How well do first-principles methods describe MnSn2 (I4/mcm)?

### Lattice constant c
| source | value | notes |
|---|---|---|
| PBEsol | 5.318 Å | calculated |
| optB86b-vdW | 5.382 Å | calculated |
| AM05 | 5.312 Å | calculated |
| PBE0 | 5.533 Å | calculated |
| PBE | 5.413 Å | calculated |
| BLYP | 5.676 Å | calculated |
| revPBE+D3 | 5.321 Å | calculated |
| r²SCAN | 5.605 Å | calculated |
| BEEF-vdW | 5.551 Å | calculated |
| LDA | 5.274 Å | calculated |
| SCAN | 5.536 Å | calculated |
| r²SCAN0 | 5.531 Å | calculated |
| revPBE | 5.475 Å | calculated |
| HSE06 | 5.541 Å | calculated |
| experiment | 5.436 Å | CuAl2 (C16) type, X-ray diffraction |
| experiment | 5.447 Å | C16 |

### Volume
| source | value | notes |
|---|---|---|
| r²SCAN0 | 22.31 Å³/atom | calculated |
| PBE0 | 22.26 Å³/atom | calculated |
| MACE-MPA-0 (a learned potential that was trained on PBE), at its own relaxed structure and not DFT's | 20.21 Å³/atom | calculated |
| LDA | 18.05 Å³/atom | calculated |
| HSEsol | 21.47 Å³/atom | calculated |
| r²SCANh | 21.56 Å³/atom | calculated |
| RPBE | 21.03 Å³/atom | calculated |
| SevenNet-l3i5 (machine-learned potential) | 19.84 Å³/atom | calculated |
| PBE | 19.91 Å³/atom | calculated |
| PBEsol | 18.74 Å³/atom | calculated |
| vdW-DF-cx | 18.96 Å³/atom | calculated |
| HSE06 | 22.66 Å³/atom | calculated |
| revTPSS | 18.78 Å³/atom | calculated |
| MACE-MPA-0 (machine-learned potential) | 20.22 Å³/atom | calculated |
| experiment | 20.13 Å³/atom | diffraction |

### Lattice constant a
| source | value | notes |
|---|---|---|
| PBEsol | 6.505 Å | calculated |
| PBE | 6.644 Å | calculated |
| MS2 | 6.68 Å | calculated |
| HSE06 | 6.952 Å | calculated |
| LDA | 6.409 Å | calculated |
| RPBE | 6.778 Å | calculated |
| r²SCANh | 6.779 Å | calculated |
| optB86b-vdW | 6.606 Å | calculated |
| revPBE+D3 | 6.519 Å | calculated |
| r²SCAN+D4 | 6.697 Å | calculated |
| PBE0 | 6.947 Å | calculated |
| revPBE | 6.747 Å | calculated |
| r²SCAN | 6.751 Å | calculated |
| SCAN | 6.713 Å | calculated |
| experiment | 6.66 Å | CuAl2 type, X-ray diffraction |
| experiment | 6.659 Å | CuAl2 (C16) type, X-ray diffraction |
| experiment | 6.65 Å | CuAl2 type (C16) |
| experiment | 6.644 Å | 157 K, diffraction |